First-principles data

With DFT-PBEsol, we obtain for HfZr2TiN4 (Pmm2) (+2% uniaxial strain along [100], other dimensions held) a mean density of states in a window of roughly ±0.2 eV centred on EF of 0.287 states/eV per atom. With GLLB-SC, we obtain for Hf3TiS8 (I-42m) a theoretical band gap of 1.50 eV. With DFT-PBE, we obtain for SnSi2Ge3 (Cc) (+0.75% biaxial strain in the (001) plane) (remark: doubtful: the gap is so narrow that the bands may be inverted) an electron band mass of 0.12 m0. Calculations on Zr2HfTaGe4 (Pmmm) with optB88-vdW yield a mean density of states in a window of roughly ±0.2 eV centred on EF of 0.442 states/eV per atom. With DFT-PBE, we obtain for GeTiO4 (P-421m) (-0.8% biaxial strain in the (001) plane) a strain component in the direction normal to (001) of 0.555 %. With DFT (LDA), we obtain for 1T-TaSe2 (P-3m1) a mean density of states in a window of roughly ±0.2 eV centred on EF of 0.471 states/eV per atom and a ⟨vF⟩ of 5.972 10⁵ m/s. Calculations on a 2D sheet of TiBr2 (-1.2% uniaxial strain along a shortest lattice vector) with DFT-PBEsol yield an electron band mass of 0.85 m0. With DFT-PBEsol, we obtain for MgTaNbO6 (P-421m) (-1.5% biaxial strain in the (100) plane) a c of 9.028 Å, a D_calc of 6.477 g/cc, an average nearest-neighbour interatomic distance of 1.979 Å, a shortest Mg–neighbor distance in the first coordination shell of 2.075 Å, a distance from Mg to its farthest first-shell neighbor of 2.081 Å and a strain component in the direction normal to (100) of 1.717 %. With DFT-r2SCAN, we obtain for CaF2-type CoSi2 (remark: without LO-TO splitting) a highest phonon wavenumber at q = 0 (without LO–TO splitting) of 351 cm^-1. Calculations on Cd4SSe3 (P4/mmm) with SCAN (remark: doubtful) yield a mean density of states in a window of roughly ±0.2 eV centred on EF of 0.048 states/eV per atom. With DFT (LDA), we obtain for spinel CdIn2O4 (Fd-3m) a theoretical lowest direct bandgap of 0.811 eV. With DFT-PBE, we obtain for ScIn2GaO6 (R3) (+2% biaxial strain in the (0001) plane) (remark: doubtful) a strain energy Es of 9.347 meV per atom. When unstrained KTaO3 (Pm-3m) is measured, the band gap is 3.5 eV (powder, diffuse reflectance). Calculations on KTaO3 (Pm-3m) (-0.8% biaxial strain in the (001) plane) with PBE0@PBE yield a theoretical band gap of 4.60 eV. With GLLB-SC, we obtain for a 2D sheet of As2Te3 (+1.2% biaxial strain in its plane) a hole effective mass (harmonic mean over directions) of 0.308 m0. With MACE-MPA-0 (machine-learned potential), we obtain for PtNiSi2 (Pmn21) (+3% biaxial strain in the (010) plane) a strain energy Es of 15.92 meV per atom and an average in-plane normal stress (+ tensile, − compressive) of 5.939 GPa. Calculations on Fe4TiGeO8 (I-4m2) with PBE+U yield a maximum site-projected spin moment of 3.730 μ_B. Calculations on Zr4InAlC2 (P-6m2) with DFT-PBE yield a mean density of states in a window of roughly ±0.2 eV centred on EF of 0.317 states/eV per atom. Calculations on HfV2TiO8 (Pm) (at 8 GPa) with DFT-PBEsol yield a V/N of 10.2 Å^3/atom. With PBE+D3(BJ), we obtain for InGaS2 (P-6m2) (-3.6% uniaxial strain along [0001]) a cell parameter a of 3.747 Å, a c of 15.15 Å, a D_calc of 4.483 g/cc, an average nearest-neighbour interatomic distance of 2.440 Å, a shortest Ga–neighbor distance in the first coordination shell of 2.382 Å and a distance from Ga to its farthest first-shell neighbor of 2.435 Å. When Ge3N4 (Fd-3m) is measured, the Vickers hardness is 25 GPa (load 5 N). Calculations on gamma-Ge3N4 (Fd-3m) with DFT-PBE yield a Poisson's ratio from the Hill-averaged bulk and shear moduli of 0.189, a HV (empirical estimate) of 23.54 GPa, a polycrystalline longitudinal sound velocity of 8.076 km s⁻¹, a transverse elastic wave velocity in the polycrystal of 5.002 km s⁻¹ and a Debye temperature ΘD from the average sound velocity of 751.6 K. As measured, Si3N4 (amorphous) has an electron mass of 0.5 m_e (film, approximate value). Calculations on beta-Si3N4 (+1.5% uniaxial strain along [0001]) with PBE+D3 yield an electron band mass of 0.50 m0. Calculations on Mo3NbN4 (Pm-3m) with WC (remark: doubtful) yield a mean density of states in a window of roughly ±0.2 eV centred on EF of 0.575 states/eV per atom. With DFT-PBE, we obtain for TaNbW2 (P2/m) (+3% uniaxial strain along [010]) a mean density of states in a window of roughly ±0.2 eV centred on EF of 0.693 states/eV per atom, a strain energy Es of 7.442 meV per atom and a uniaxial normal stress (compression negative) of 5.242 GPa. With DFT (LDA), we obtain for LiZnN (P-43m) a hole effective mass (harmonic mean over directions) of 0.356 m0.